Computed values

* Cu3Au-type TiPt3, at 8 GPa: r2SCAN volume 15 Å³ per atom [experiment: TiPt3 (Pm-3m) at ambient pressure: volume 14.80 Å³/atom (diffraction)]